GGA-PBE run on Al2NP (space group Cm, monoclinic) (remark: doubtful: it includes the strain energy of another functional's geometry) finished: formation energy = -0.73 eV per atom
DFT-LDA run on Mn7CuC2 (space group P4/mmm, tetragonal) (remark: doubtful) finished: formation energy = 0.15 eV per atom
GGA-PBEsol run on FeCu6GeS8 (space group F-43m, cubic), at 20 GPa (remark: doubtful) finished: largest spin moment on one atom = 0.461 μB
GGA-PBEsol run on Mn2CoNi (space group Pmmm) finished: lattice constant a = 2.457 Å, lattice constant b = 3.523 Å, lattice constant c = 4.915 Å, density = 8.879 g/cm³, mean distance to the nearest neighbour = 2.440 Å, shortest distance from Mn to its first shell of neighbours = 2.423 Å
optB88-vdW run on Lu2S3 (space group R-3c) finished: theoretical band gap = 2.27 eV [measured: band gap = 3.44 eV (295 K, optical absorption edge)]
GGA-PBE run on NiCoSrBaO5 (space group Pmmm, orthorhombic) finished: lattice constant a = 3.773 Å, lattice constant b = 5.574 Å, lattice constant c = 5.590 Å, density = 5.968 g/cm³, mean distance to the nearest neighbour = 2.064 Å, shortest distance from Ba to its first shell of neighbours = 2.768 Å
GGA-PBE run on CdHgPCl (space group P3m1) finished: lattice constant a = 4.390 Å, lattice constant c = 7.096 Å, density = 5.319 g/cm³, mean distance to the nearest neighbour = 2.569 Å
PET-OMAD-S (machine-learned potential) run on InGaSb2N4 (space group R3m) finished: bulk modulus = 91 GPa
GGA-PBEsol run on ordered Mg7Al0.5Ga0.5 (space group Amm2, orthorhombic) finished: longest distance from Ga to its first shell of neighbours = 3.175 Å
GGA-PBE run on NiPdPtFe3 (space group Amm2, orthorhombic), +1.6% [100] uniaxial strain finished: volume = 13.2 Å³ per atom
optB88-vdW run on ZnBeO2 (space group P3m1, trigonal) finished: volume = 9.5 Å³ per atom
r2SCAN+D3(BJ) run on ordered InTe0.5Se0.5 (space group R3m, rhombohedral) finished: volume = 32.6 Å³ per atom
RPBE run on Al2GaSb3 (space group Cc, monoclinic) (remark: doubtful: it includes the strain energy of another functional's geometry) finished: formation energy = -0.18 eV per atom
GGA-PBE run on Sr2ZrSnO6 (space group Fm-3m) finished: volume = 14.2 Å³ per atom
r2SCAN meta-GGA run on CrLuNa4O5 (space group Cmcm, orthorhombic) finished: net magnetic moment = 0.27 μB per atom
HSE06@PBE run on ordered Ga0.5Al1.5O3 (space group Cm, monoclinic), +0.8% [001] uniaxial strain finished: theoretical smallest direct gap = 5.947 eV [measured: Ga0.5Al1.5O3 (alloy, R-3c): band gap = 7.88 eV (film, XPS energy-loss onset)]
GGA-PBEsol run on BiNaS2 (space group R-3m, rhombohedral), -0.8% (0001) biaxial strain finished: static dielectric constant = 35.9
CHGNet 0.3.0 (machine-learned potential) run on HfTiV2O8 (space group C222) finished: lowest optical phonon at the zone centre (negative if imaginary) = -406.8 cm⁻¹
GGA-PBEsol run on cubic antiperovskite Ca3AsN finished: shear modulus (Hill average) = 55.52 GPa, Young's modulus (Hill average) = 129.9 GPa, elastic constant C11 = 151.8 GPa, elastic constant C12 = 22.32 GPa, elastic constant C44 = 50.11 GPa
HSE06@PBE run on Li5PS4Cl2 (space group Amm2), +0.5% biaxial strain in the (001) plane finished: theoretical band gap = 3.93 eV
r2SCAN meta-GGA run on SnSi3C2Ge2 (space group Cmm2), at 7.5 GPa finished: density of states within about 0.2 eV of the Fermi level = 0.187 states/eV per atom
HSE06 hybrid DFT run on In3PAsSb (space group Imm2, orthorhombic), +1.5% (100) biaxial strain (remark: doubtful: the step to a band edge, which was taken from another method's bands, may not hold here) finished: theoretical band gap = 0.00 eV
GGA-PBEsol run on Co3Ge2Se2 (space group R-3m, rhombohedral) finished: lattice constant a = 5.142 Å, lattice constant c = 13.07 Å, density = 7.987 g/cm³, mean distance to the nearest neighbour = 2.345 Å, shortest distance from Co to its first shell of neighbours = 2.241 Å, longest distance from Co to its first shell of neighbours = 2.241 Å
DFT-LDA run on ordered Hg0.5Zn0.5S (space group P6_3mc, hexagonal) finished: volume = 21.9 Å³ per atom